Calculated properties

## Na4ThW4O16 (I41/a)
r²SCAN results
volume: 15.6 A^3/atom
measured: volume 15.48 Å³/atom (100 K, diffraction)

## Li$_4$Cr$_3$Sn$_2$V$_3$O$_{16}$ (P1)
r2SCAN+U results
volume: 10.2 A^3/atom

## Co$_2$Ir intermetallic (P6/mmm)
r²SCAN results
volume: 12.2 A^3/atom

## cesium tantalum iodide (Cs$_2$TaI$_6$) (Fm$\bar{3}$m)
r2SCAN+rVV10 results
volume: 42.0 A^3/atom

## TaWMo$_2$ intermetallic (Imm2)
r²SCAN results
volume: 16.2 A^3/atom

## magnesium nickel arsenide (MgNi$_2$As$_2$) (C2/m)
r²SCAN results
volume: 15.4 A^3/atom

## CuTeF6 (P-1)
r2SCAN+U results
volume: 14.2 A^3/atom

## lanthanum beryllium plutonium nitride (LaBePuN$_3$) (P$\bar{1}$)
r²SCAN results
volume: 14.6 A^3/atom